Calculated properties

r2SCAN predicts that ZnMoN2 (P63mc) (without spin polarization) has a volume per atom of 10 Å³ per atom.
HSE06 gives Ca3Mg2O2N2 (R-3m) a volume per atom of 13 Å³ per atom.
r2SCAN predicts that CdIn (I41/a) has a volume per atom of 26 Å³ per atom.
r2SCAN+rVV10 predicts that Li3TlF6 (Pna21) has a volume per atom of 11 Å³ per atom.
r2SCAN predicts that Be3Ti4N6 (P-6m2) has a volume per atom of 9 Å³ per atom.
r2SCAN gives VO2F (P21/c) a volume per atom of 14 Å³ per atom.
r2SCAN gives Y3Ni2B2N3 (I4/mmm) a volume per atom of 12 Å³ per atom.
PBEsol gives Ti2Ag3CO2 (R-3m) a volume per atom of 13 Å³ per atom.
r2SCAN+U gives Mg3WO6 (P21/c) a volume per atom of 10 Å³ per atom.
vdW-DF3-opt2 gives CsRbCl (R3m) a volume per atom of 55 Å³ per atom.
r2SCAN+rVV10 gives Zn2GaAl (R3m) a volume per atom of 15 Å³ per atom.
r2SCAN gives HfW2Re (Fm-3m) a volume per atom of 16 Å³ per atom.
r2SCAN gives Li5NbO5 (C2/m) a volume per atom of 10 Å³ per atom.
r2SCAN gives LiC6 (P6/mmm) a volume per atom of 8 Å³ per atom.
PBEsol gives Ho3Fe6Cu2Sn4 (P63mc) a volume per atom of 17 Å³ per atom.
r2SCAN predicts that Th2Hf2P2O5 (I4/mmm) has a volume per atom of 18 Å³ per atom.
r2SCAN gives LaNiBC (P4/nmm) a volume per atom of 14 Å³ per atom.
r2SCAN predicts that Ba3ZrSnO6 (R-3) has a volume per atom of 18 Å³ per atom.
r2SCAN predicts that AlHfBO5 (P-1) has a volume per atom of 9 Å³ per atom.
r2SCAN+rVV10 predicts that PtS2 (R-3m) has a volume per atom of 20 Å³ per atom. Measurements on PtS2 (P-3m1) find a volume of 18.26 Å³/atom (diffraction).
r2SCAN gives Mo2Tc5Ge2 (Cmcm) a volume per atom of 14 Å³ per atom.
r2SCAN gives K2SnSi3As6 (C2/c) a volume per atom of 27 Å³ per atom.
r2SCAN gives ScMgCu2 (Fm-3m) a volume per atom of 16 Å³ per atom.
r2SCAN gives LaMgZnNbN4 (I-4) a volume per atom of 14 Å³ per atom.
r2SCAN gives InGa2Se4 (Cc) a volume per atom of 28 Å³ per atom.
r2SCAN+rVV10 gives TlSb3S5 (P21/c) a volume per atom of 26 Å³ per atom. Experiment gives TlSb3S5 (P21/c) a volume of 25.59 Å³/atom (diffraction).
r2SCAN+rVV10 predicts that Rb3Au4 (Cmcm) has a volume per atom of 30 Å³ per atom.
r2SCAN+rVV10 gives GeTeCl2 (P21/m) a volume per atom of 34 Å³ per atom.
HSE06 predicts that K4Zn7Sn6Sb10 (R3c) has a volume per atom of 31 Å³ per atom.
r2SCAN gives Zn4BeO5 (P21) a volume per atom of 11 Å³ per atom.
r2SCAN gives Mn2PdAl2B2 (Cmmm) a volume per atom of 11 Å³ per atom.
r2SCAN predicts that ZnAl2SnSb4 (I-4) has a volume per atom of 30 Å³ per atom.